crystal, space group, system, functional, remark, result, experiment
Ba4SeTe3, No. 47, -1.6% isotropic strain within the (001) plane, r2SCANh, -, calculated electronic band gap 2.41 eV, -
WSSe, No. 164, -1.6% isotropic strain within the (0001) plane, GW (G0W0 from HSE06), -, calculated electronic band gap 1.46 eV, "WSSe (P3m1): optical gap = 1.89 eV (film, 1 layer, 4 K, reflectance contrast and photoluminescence)"
Nb2C, Pnnm, -, MACE-MPA-0 (machine-learned potential), -, E − E(P-3m1) 19.33 meV atom⁻¹, -
AlZn2AgLa, No. 44, -, MACE-MPA-0 (machine-learned potential), without LO-TO splitting, highest-frequency Γ mode without LO–TO splitting 230 cm^-1, -
TiSn2SiO6, No. 146, -, vdW-DF-cx, doubtful: it includes the strain energy of another functional's geometry, formation energy from the elements -2.34 eV per atom, -
GaV, No. 63, +1.5% isotropic strain within the (001) plane, GAM, -, atomic volume 14.5 A^3/atom, -
Zn3CdSe2Te2, No. 6, "-3.6% biaxial strain parallel to (010), zero out-of-plane strain", DFT (PBEsol), doubtful: two programs disagree under PBEsol, E_strain 29.01 meV atom⁻¹, -
Li2Ba2ZrS5, C2/m, -, r2SCAN meta-GGA, without LO-TO splitting, highest-frequency Γ mode without LO–TO splitting 454 cm^-1, -
Cd2MgSeSTe, No. 8, -, vdW-DF2, -, calculated electronic band gap 0.66 eV, -
Ca2N2Se, No. 15, -, PBEsol+D3(BJ), -, formation energy from the elements -1.24 eV per atom, -
Au8OF6, No. 148, -, r2SCAN+D3(BJ)-ATM, -, formation energy from the elements -0.38 eV per atom, -
β-vanadium(V) oxide, -, -2.4% isotropic strain within the (001) plane, PET-OMAD-S+D3(BJ) (machine-learned potential), -, wavenumber of the lowest-lying optical phonon at the Brillouin zone centre (negative if imaginary) 107.6 cm^-1, -
tantalum phosphide, No. 62, -, DFT (PBEsol), -, crystal density 11.21 g/cm3; nearest-neighbor distance averaged over all atoms 2.479 Å; lattice parameter a 5.937 Å; b 3.296 Å; unit-cell parameter c 6.418 Å; mean bond length between the Ta site and its 6 nearest neighbours 2.558 Å, TaP (α): density = 11.04 g/cm³ (X-ray)
SnInSb2, No. 65, -, DFT-LDA, -, electronic density of states near the Fermi level (within about 0.2 eV) 0.596 states/eV per atom; Fermi-surface average of vF 8.349 10⁵ m/s, -
ZnIrMg, No. 107, -, r2SCAN meta-GGA, -, atomic volume 14.8 A^3/atom, -
rock-salt InAs, Fm-3m, +2% biaxial strain in the (001) plane, r2SCAN meta-GGA, -, wavenumber of the lowest-lying optical phonon at the Brillouin zone centre (negative if imaginary) 81.59 cm^-1, -
ScRhCuAl, F-43m, -, r2SCAN meta-GGA, -, lattice parameter a 6.195 Å; crystal density 6.659 g/cm3; nearest-neighbor distance averaged over all atoms 2.683 Å, -
Bi3AsS2Se4, No. 8, -, DFT-LDA, -, formation energy from the elements -0.30 eV per atom, -
WTa5CN5, No. 156, -, DFT (PBEsol), -, bulk modulus B 358 GPa, -
ZrHfN2O, No. 107, "uniaxially strained by +1.5% along [110], zero transverse strain", DFT-LDA, -, E_strain 3.628 meV atom⁻¹; uniaxial stress (tension positive) 4.526 GPa, -
Ru4SrBaGe2AsP, No. 38, -, r2SCAN meta-GGA, -, calculated electronic band gap 0.00 eV, -
W3Mo, P4/nmm, on the lattice of Ta3Mo, DFT (PBEsol), -, resistivity ρ at 300 K 8.3 μΩ-cm, -
InLa3Mg2, No. 65, -, DFT (PBEsol), -, resistivity ρ at 300 K 106.1 μΩ-cm, -
La2LiC3O9F, No. 187, -, r2SCAN meta-GGA, without LO-TO splitting, highest-frequency Γ mode without LO–TO splitting 1475 cm^-1, -
AlPSe4, No. 82, -, DFT (PBEsol), -, formation energy from the elements -0.35 eV per atom, -
BaSrCa4La2Ni2, I4/mmm, -, WC, doubtful: it includes the strain energy of another functional's geometry, mixing energy relative to SrCa2LaNi and BaCa2LaNi in the P4/mmm structure -0.977 meV atom⁻¹, -
Al2CuRh, No. 123, -, DFT-LDA, -, bulk modulus B 176 GPa, -
Al2Ga5P4As3, No. 160, -, rMGGAC, -, calculated electronic band gap 2.02 eV, -
strontium stannate, No. 74, under +2.25% shear between [001] and [100], MS-B86bl, -, E_strain 1.264 meV atom⁻¹; shearing stress (τ) 1.279 GPa, -
full-Heusler Co2MnGe, -, "uniaxially strained by +1.6% along [111], zero transverse strain", rev-vdW-DF2+SOC, -, net spin moment 1.25 Bohr magnetons per atom, "unstrained Co2MnGe (L21, Fm-3m): saturation moment per atom = 1.28 μB (spontaneous magnetisation at 4.2 or 5 K)"
Si2C3, C2/m, -, HSE06 hybrid DFT, -, "lattice parameter a 15.57 Å; b 2.998 Å; unit-cell parameter c 4.377 Å; crystal density 3.122 g/cm3; nearest-neighbor distance averaged over all atoms 1.722 Å; ∠(a, c) of the conventional cell 106.2 °", -
Al6PtNiRh4, No. 139, -, r2SCAN meta-GGA, -, formation energy from the elements -1.04 eV per atom, -